- CdIn2SnP4 (space group I-4): r2SCAN+rVV10 density 4.79 g cm⁻³, energy relative to competing phases 7 meV per atom, cohesive energy 3.29 eV per atom
- C15 HfCo2: DFT-r2SCAN r2SCAN full-QHA average linear CTE at 300 K 9.1 10⁻⁶/K, proportion of the positive part of the thermal expansion coefficient α at 300 K cancelled by phonons with Grüneisen parameter γ < 0, from the r2SCAN functional 0.00 %
- Ca3MgPd2Ag (space group Cmcm): DFT-r2SCAN density 4.61 g cm⁻³, energy relative to competing phases 14 meV per atom, cohesive energy 3.26 eV per atom, density of states at the Fermi energy 0.48 per eV per atom
- Mn2FeAg3 (space group P4/nmm): DFT-r2SCAN bulk modulus K 100 GPa
- LuYCu2O4 (space group P-3m1): DFT-r2SCAN density 6.34 g cm⁻³, energy relative to competing phases 30 meV per atom, cohesive energy 6.03 eV per atom
- Lu3Se4 (space group R-3m): r2SCAN+rVV10 magnetization M 0.00 μ_B/atom
- (0001) PbSn3O8 surface (space group R-3): r2SCAN+rVV10 specific surface energy 1.51 J m-2
- Li2AgSb (space group F-43m), gap: G0W0, wavelength: 365, period: 100, width: 30, height: 150: r2SCAN+rVV10 with the gap of G0W0@r2SCAN, with independent particles film RI at 365 nm 4.18, thin-film extinction coefficient (k) at λ = 365 nm 2.40
- CoTiN2 (space group I-42d): DFT-r2SCAN volume 11.4 Å3/atom
- Nb6Si5 (space group Ibam): DFT-r2SCAN volume 15.7 Å3/atom
- ordered CdSe0.75S0.25 (space group P63mc): DFT-HSE06 calculated band gap E_g 1.68 eV
- CuBeAuSiTe4 (space group I-4), temperature: 600, bands: hse06, carriers: electrons, doping: 19: AMSET without the carriers' screening of phonons (r2SCAN's bands fitted to HSE06's, with spin-orbit coupling) Fröhlich scattering rate for electrons in the pristine material at 600 K 31.1 per ps, AMSET-predicted Seebeck coefficient α at 600 K for 10¹⁹ cm⁻³ electron doping -302 μV/K
- FeRhO2(OH)2 (space group R3m): r2SCAN+rVV10 bulk modulus K 127 GPa
- Lu2PdSi3 (space group C2221): DFT-r2SCAN magnetization M 0.00 μ_B/atom
- ZnInGaGeAs4 (space group I-4): DFT-HSE06 calculated minimum vertical gap between the valence and conduction bands 0.86 eV, density 5.35 g cm⁻³, energy relative to competing phases 13 meV per atom
- NaSbTeO6 (space group P321): DFT-HSE06 calculated minimum vertical gap between the valence and conduction bands 3.37 eV
- LiVS2 (space group C2/m): r2SCAN+rVV10 volume 15.6 Å3/atom [experiment: LiVS2 (P-3m1): volume = 15.19 Å³/atom (diffraction)]
- TaFeCo4 (space group P4/mmm): DFT-r2SCAN volume 12.4 Å3/atom
- RbSnF3 (space group Pnma): DFT-r2SCAN volume 20.1 Å3/atom [experiment: RbSnF3 (P21/c): volume = 20.64 Å³/atom (296 K, diffraction)]
- Be2As2O7 (space group Pmn21): DFT-HSE06 calculated minimum vertical gap between the valence and conduction bands 6.24 eV, calculated E_g^SOC 6.12 eV, density 3.20 g cm⁻³, energy relative to competing phases -14 meV per atom
- CdGe3Te4 (space group R3m): DFT-r2SCAN density 6.19 g cm⁻³, energy relative to competing phases 62 meV per atom, cohesive energy 2.85 eV per atom, density of states at the Fermi energy 0.06 per eV per atom
- BaSn7S8 (space group Cm), temperature: 600, bands: hse06, carriers: holes, doping: 19: AMSET without the carriers' screening of phonons (r2SCAN's bands fitted to HSE06's, with spin-orbit coupling) p-type Seebeck coefficient S (10¹⁹ cm⁻³, 600 K, AMSET) 326 μV/K, AMSET power factor S²σ at optimal hole doping at 600 K 5.0 μW/(cm K²), p-type PF_max (AMSET, best axis, 600 K) 9.8 μW/(cm K²), AMSET peak σS² along the most favorable axis divided by σS² along the least favorable axis at equal p-type doping and 600 K 10.7, maximum p-type thermoelectric figure of merit at 600 K (assumed κ_L) 0.26
- AlSi2ON3 (space group P21/m): DFT-PBEsol G-modulus 84 GPa, Young's modulus (Y) 223 GPa [experiment: AlSi2ON3 (β, P63/m): Young's modulus = 230 GPa (ceramic)]
- (PH4)Cl·3HF (space group R3): r2SCAN+rVV10 volume 12.3 Å3/atom
- Li4Be2As2S (space group P-3m1): HSE06+D3 volume 13.8 Å3/atom
- Rb2MgGeTe4 (space group C2/c): r2SCAN+rVV10 magnetization M 0.00 μ_B/atom
- LaB3O6 (space group R3): DFT-r2SCAN density 5.08 g cm⁻³, energy relative to competing phases 27 meV per atom, cohesive energy 6.91 eV per atom [experiment: LaB3O6 (C2/c): density = 4.219 g/cm³ (single crystal, calculated from X-ray cell)]
- Si4BC4P (space group R3m): GW (G0W0@r2SCAN) calculated band gap E_g 1.91 eV
- tetragonal AgInS2, temperature: 600, bands: hse06, carriers: holes, doping: 19: perturbation theory (r2SCAN) optical dielectric constant (AMSET input) 6.6
- Y3NiRh2 (space group P-3m1), spin-orbit: if heavy: DFT-r2SCAN ρ_ph(300 K) along the best-conducting direction (r2SCAN, SOC-corrected where applicable) 8.07 micro-ohm cm, resistivity anisotropy ρ_max/ρ_min (r2SCAN, with any spin-orbit correction) 1.03, phonon contribution to the resistivity at 77 K from Ziman's formula with the r2SCAN functional and any spin-orbit coupling (SOC) correction 1.59 micro-ohm cm, (1/ρ)(dρ/dT) of the phonon-limited resistivity at 300 K in r2SCAN with any SOC correction 0.348 % per K, electron transport relaxation time τ_tr at 300 K (Drude model, r2SCAN, incl. any SOC correction) 21.7 fs, ħω_p (r2SCAN, incl. any SOC correction) 5.27 eV
- Li2NiO2 (space group P-3m1): r2SCAN+U density 4.18 g cm⁻³, energy relative to competing phases 0 meV per atom
- L12 Fe3Ga: r2SCAN, from the optical spectrum plasma frequency of the Drude term 3.69 eV